Calculated properties

At the DFT-PBEsol level, Ca4PTe2Cl (space group I4/mmm, No. 139) shows a conduction-band effective mass of 0.34 mₑ.
According to GFN1-xTB (tight binding), GeSi4C5 (space group I-4m2, No. 119) has a G_H of 131.7 GPa, an E_VRH of 323.1 GPa, a single-crystal elastic constant C11 of 396.5 GPa, a single-crystal elastic constant C12 of 57.43 GPa and a single-crystal elastic constant C13 of 136.0 GPa.
At the HSE06+BSE level, RbKLi2Se2 (space group P4mm, No. 99) shows a BSE refractive index at 589 nm of 2.329.
According to DFT-PBEsol, ThTeF2 (space group Pmmn, No. 59) (ε_[001] = -2.4%, uniaxial) has a calculated E_g^dir of 1.296 eV.
At the r2SCAN+rVV10 level, Pb4SnTe5 (space group R-3m, No. 166) (-2% (0001) biaxial strain) shows a mean atomic volume of 33.0 Å³ per atom.
At the PET-OMat-S (machine-learned potential) level, NiPdSi4 (space group P4/mmm) shows a highest zone-center phonon frequency of the computed cell of 352.6 cm⁻¹.
According to DFT-HSE06, CaAlNi4 (space group F-43m, No. 216) (same cell size and shape as CaMgNi4) has an average DOS within approximately ±0.2 eV of the Fermi level of 0.478 states/eV per atom.
At the DFT-HSE06 level, palladosilicide (palladium silicide) (remark: doubtful: it includes the strain energy of another functional's geometry) shows an E_f of -0.87 eV/atom. As measured, it has a formation enthalpy of -240 kJ/mol, or -0.828 eV/atom (298 K).
According to HISS, Ti3Pt (space group Pm-3n) has a calculated energy band gap of 0.00 eV. Measurements on Ti3Pt (Pm-3n) find a band gap of 0 eV (a metal, no gap).
According to DFT-r2SCAN, CoNiCuAl2 (space group P3m1, No. 156) (remark: without LO-TO splitting) has a highest-frequency Γ mode without LO–TO splitting of 405 cm⁻¹.
According to DFT-r2SCAN, Ge4TeSe7 (space group P3m1, No. 156) (remark: doubtful: the cell and its end members may not have kept one structure) has a mixing energy relative to GeTe2 and GeSe2 in the P-3m1 structure of 15.66 meV/atom.
According to LAK, As3O4I (space group P4/mmm, No. 123) (remark: doubtful: it includes the strain energy of another functional's geometry) has an E_f of -0.67 eV/atom.
According to SevenNet-l3i5 (machine-learned potential), HfAuCd2 (space group F-43m) has a mean atomic volume of 20.0 Å³ per atom.
At the DFT-PBEsol level, Sc5Nb2O12 (space group C2/m, No. 12) (-0.5% (100) biaxial strain) shows a mean atomic volume of 11.3 Å³ per atom.
At the HSE12 level, cubic perovskite CaFeO3 (space group Pm-3m) shows a mean atomic volume of 10.7 Å³ per atom.
At the DFT-PBEsol level, AlScN2 (space group C2/m, No. 12) (+3% (100) biaxial strain) (remark: doubtful) shows an average high-frequency dielectric constant of 8.342 and a n_∞ (orientational average) of 2.888.